Computed values

| Formula | Space group | System | Theory | Remark | Result | experimental value |
|---|---|---|---|---|---|---|
| In4Te3S | Cmmm | -0.8% biaxial strain in the (001) plane | PBE | - | longest distance from In to its first shell of neighbours 3.683 Å; strain normal to the (001) plane 0.544 % | - |
| Bi2Te3 | - | sheet | HSE06@PBE | - | calculated band gap 1.4 eV | - |
| trigonal Te | P3121 | -0.5% biaxial strain in the (10-10) plane | PBE+D3(BJ) | - | volume 32 Å³/atom | unstrained Te (P3221): volume = 33.77 Å³/atom (diffraction) |
| CoPtAl | P3m1 | - | PBEsol | - | energy of formation -0.3 eV/atom | - |
| MnCoN | #62 | - | PBEsol | - | volume 9 Å³/atom | - |
| MnCoSi | Pnma | - | PBEsol | - | lattice constant a 5.612 Å; lattice constant b 3.600 Å; lattice constant c 6.781 Å; density 6.882 g/cm³; mean distance to the nearest neighbour 2.309 Å | a = 5.835 Å (powder, Guinier X-ray diffraction, on the paper's own axes) |
| NaInF4 | #166 | - | PET-MAD-S 1.6 (machine-learned potential) | without LO-TO splitting | top optical phonon 490 cm-1 | - |
| ScAlNb2O8 | #21 | ε_biax = +3.6% in the (010) plane | HSE06 | - | calculated band gap 3.2 eV | - |
| Sn3Ge5 | P3m1 | - | PBEsol | - | lattice constant a 4.226 Å; lattice constant c 14.03 Å; density 5.506 g/cm³; mean distance to the nearest neighbour 2.572 Å; shortest distance from Ge to its first shell of neighbours 2.499 Å; longest distance from Ge to its first shell of neighbours 2.644 Å | - |
| Zr6BSnSi | #189 | - | LDA | doubtful: it includes the strain energy of another functional's geometry | energy of formation -0.6 eV/atom | - |
| ZrSi | #65 | - | PBE | - | volume 18 Å³/atom | ZrSi (Cmcm): volume = 17.49 Å³/atom (diffraction) |
| wurtzite InP | P63mc | - | PBE | - | elastic constant C33 119.4 GPa; elastic constant C44 25.76 GPa; Poisson's ratio (Hill average) 0.278; Vickers hardness (empirical estimate) 4.670 GPa; longitudinal speed of sound in a polycrystal 4.689 km/s; transverse speed of sound in a polycrystal 2.599 km/s | InP (F-43m): Poisson's ratio = 0.36, Knoop hardness = 4.51 GPa, longitudinal speed of sound = 5.13 km/s, transverse speed of sound = 3.08 km/s |
| LuZn3PAs2 | #187 | uniaxial strain ∥ [0001]: -1% | PBEsol+U | - | volume 24 Å³/atom | - |
| Ti2SiGe | #47 | ε_biax = +2% in the (001) plane | PBE | doubtful | energy relative to the unstrained cell 7.881 meV/atom | - |
| SbNbSe4 | #187 | - | PBE+D3(BJ) | - | density 6.428 g/cm³; mean distance to the nearest neighbour 2.703 Å; lattice constant a 3.524 Å; lattice constant c 12.74 Å; mean distance from the Se site to its 3 nearest neighbours 2.703 Å | - |
| Li2TaNbO6 | #5 | uniaxial strain ∥ [010]: +1.2% | SevenNet-l3i5+D3(BJ) (machine-learned potential) | - | volume 12 Å³/atom | - |
| TaSbSe5 | #107 | - | MACE-MPA-0 (machine-learned potential) | - | volume 47 Å³/atom | - |
| CaPbHf2O6 | #123 | - | PBE | - | hole mass (harmonic mean over directions) 0.513 m_e | - |
| Al4SbAs2P | #111 | - | PET-OMat-S (machine-learned potential) | - | elastic constant C44 47.35 GPa; Poisson's ratio (Hill average) 0.261; Vickers hardness (empirical estimate) 5.505 GPa; longitudinal speed of sound in a polycrystal 5.681 km/s; transverse speed of sound in a polycrystal 3.231 km/s; elastic Debye temperature 368.7 K | - |
| YInN2 | #166 | - | PBE | - | mean electron mass 0.16 m_e | - |
| Ga3AsSb2 | #156 | - | PET-MAD-S 1.6 (machine-learned potential) | - | energy of formation -0.3 eV/atom | - |
| Hf2Nb2Mo2C5 | #8 | ε_biax = +1.6% in the (001) plane | LDA | - | density of states within about 0.4 eV of the Fermi level 0.364 states/eV per atom | - |
| CsCdAs3O6 | R3 | - | r2SCAN | - | lattice constant a 9.793 Å; lattice constant c 7.989 Å; density 4.250 g/cm³; mean distance to the nearest neighbour 1.899 Å | - |
| Zr5CuSn3 | #193 | uniaxial strain ∥ [0001]: +1.5% | r2SCAN | - | lattice constant a 8.623 Å; lattice constant c 5.966 Å; density 7.570 g/cm³; mean distance to the nearest neighbour 2.847 Å; shortest distance from Zr to its first shell of neighbours 2.701 Å; longest distance from Zr to its first shell of neighbours 3.175 Å | unstrained Zr5CuSn3 (P63/mcm): a = 8.6, c = 5.868 Å (X-ray diffraction) |